Calculated properties

We ran PET-OMAD-S (machine-learned potential) on hexagonal C2NbTi (P-6m2, No. 187) and found that its volume is 12.5 Å³/atom.
We ran DFT-r2SCAN on Ba4Ca2HfO8 (I4/mmm) and found that its volume is 19.1 Å³/atom.
We ran AM05 on rock-salt SSc (+3.6% [110] uniaxial strain) and found that its volume is 17.3 Å³/atom. In experiments on unstrained SSc (Fm-3m), the volume is 17.23 Å³/atom (diffraction).
When Mg2Zn3Se5 (R3m) is calculated with DFT-PBEsol, the volume is 23.8 Å³/atom.